Simulation summary

Calculations on Be2Ag4SiGeSe8 (Amm2) with r²SCAN yield an atomic volume of 22.7 Å³ per atom.
With PBEsol, we obtain for SiSn (Pnnm) a calculated energy gap of 0.40 eV.
With r²SCAN, we obtain for RbAlAsH (P63mc) a bulk modulus K of 38 GPa.
Calculations on β-BiFeO3 (Pnma) (at a pressure of 2 GPa) with HSE06 (remark: not the ground state) yield a maximum local spin moment of 4.240 μ_B. When BiFeO3 (R3c) at ambient pressure is measured, the ordered moment is 3.8 μB (for Fe, approximate).
With PBEsol, we obtain for CdZn4S2Se3 (R3m) ((0001)-plane biaxial strain: +2.4%, cell clamped out of plane) a calculated energy gap of 1.08 eV.
With PBEsol, we obtain for CoPd (R-3m) (at a pressure of 12 GPa) a lattice parameter a of 2.595 Å, a unit-cell parameter c of 12.47 Å, a mass per unit volume of 11.33 g/cm³, an average nearest-neighbor distance of 2.562 Å, a shortest Pd–neighbor distance in the first coordination shell of 2.562 Å and a largest Pd–ligand distance in the first coordination shell of 2.595 Å.
With PET-MAD-S 1.6 (machine-learned potential), we obtain for hcp Al (P63/mmc) an atomic volume of 16.0 Å³ per atom. Experimentally, Al (Fm-3m) has a volume of 16.60 Å³/atom (diffraction).
With optPBE-vdW, we obtain for Cu2In3Si2 (C2/m) (remark: doubtful: it includes the strain energy of another functional's geometry) a formation enthalpy of 0.28 eV/atom.
Calculations on MgLa2 (I4/mmm) with r²SCAN yield a bulk modulus K of 28 GPa.
Calculations on Mg2Ge3ZnS6 (P2/m) (at a pressure of 6 GPa) with r²SCAN yield a largest S–ligand distance in the first coordination shell of 2.598 Å and a relative change in volume ΔV/V0 of -6.696 %.
Calculations on Pb3Fe2O4Cl2 (I4/mmm) with HSE06 yield a calculated energy gap of 0.00 eV.
Calculations on VTaS4 (P-1) with MACE-MPA-0 (machine-learned potential) yield a formation enthalpy of -0.83 eV/atom.
Calculations on TlSbF8 (Amm2) with GW (G₀W₀@r2SCAN) yield a calculated direct band gap of 4.438 eV and a median photon energy hν for optical transitions of 13.74 eV.
With PET-OMAD-S (machine-learned potential), we obtain for Cu2HfP2 (P-3m1) (under biaxial strain of -0.5% in the (0001) plane) (remark: without LO-TO splitting) a top zone-centre optical mode of 371 1/cm.
With r²SCAN, we obtain for CaPb2Te3 (Immm) (+1% uniaxial strain along [010]) a conduction-band effective mass of 0.18 m0.
With r²SCAN, we obtain for Sr2SnBr8 (C2/m) a median photon energy hν for optical transitions of 7.494 eV.
Calculations on HfZn3AlGa2 (C2/m) (C2/m configuration, 67% heteroatomic pairs) with vdW-DF yield an electronic density of states near the Fermi level (within about 0.4 eV) of 0.273 states/eV per atom.
Calculations on TaNb2Co2Al7 (Cm) (under uniaxial strain of +0.75% in the [010] direction) with r²SCAN yield a lattice parameter a of 13.46 Å, a b lattice parameter of 5.446 Å, a unit-cell parameter c of 4.888 Å, a mass per unit volume of 6.251 g/cm³, an average nearest-neighbor distance of 2.633 Å and a shortest Ta–neighbor distance in the first coordination shell of 2.651 Å.
Calculations on PbC2O4 (C2/c) with vdW-DF2 yield a calculated direct band gap of 2.947 eV.
Calculations on Cd3Mg2Se5 (Imm2) with PET-OMAD-S (machine-learned potential) yield an atomic volume of 27.3 Å³ per atom.
With HSE06, we obtain for FeMnPt4Ni4 (P4mm) (remark: not the ground state) an atomic volume of 13.6 Å³ per atom.
With PBEsol, we obtain for Ag2C2N2SeS (Pm) a conduction-band effective mass of 0.50 m0.
Calculations on HfRuFeGe (F-43m) (fixed TiRuFeGe cell) with PBEsol yield a photon energy at which the absorption coefficient reaches 10 μm⁻¹ of 0.833 eV, an optical reflectance for 589 nm light of 50.39 %, a n(589 nm) of 4.624, an extinction coefficient at 589 nm of 2.378, a n(193 nm) of 1.973 and an extinction coefficient at 193 nm of 2.557.
Calculations on Mg2MnSe3 (Imm2) with HSE06 yield a calculated energy gap of 2.76 eV.